At the hybrid DFT (HSE06) level, AlNi12Si3 in P4/mmm (uniaxial [001] strain of +3%) shows a density of states within about 0.4 eV of the Fermi level of 0.518 states/eV per atom, an energy relative to the unstrained cell of 4.450 meV/atom and a uniaxial stress, positive in tension of 5.107 GPa.
At the hybrid DFT (HSE06) level, MnMo3Se8 in R-3m (lattice parameters set to Cr3MnSe8 values) (remark: doubtful) shows a calculated band gap of 0.00 eV.
At the DFT-PBEsol level, Ba3La6CoCu2 in P-31m (P-31m order with 67% unlike pairs) shows a density of states within about 0.4 eV of the Fermi level of 1.522 states/eV per atom.
At the M11 level, β-BBO (barium borate) (uniaxial [0001] strain of -1%) shows a calculated smallest direct gap of 11.83 eV.
At the DFT (LDA) level, Na2CdBr4 in Cmmm (-2.25% uniaxial strain along [001], other dimensions held) shows an electron effective mass of 0.31 m_e.
At the hybrid DFT (HSE06) level, GaIn3BSb5 in R3m (uniaxial [0001] strain of -3%) shows a density of states within about 0.2 eV of the Fermi level of 0.045 states/eV per atom.
At the PET-MAD-S 1.6 (machine-learned potential) level, MgS in P3m1 shows a volume of 22.7 Å³/atom. Measurements on MgS (Fm-3m) find a volume of 17.61 Å³/atom (diffraction).
At the MS-PBEl level, Ca2Sr2Sb2S in I4/mmm shows a calculated band gap of 1.13 eV.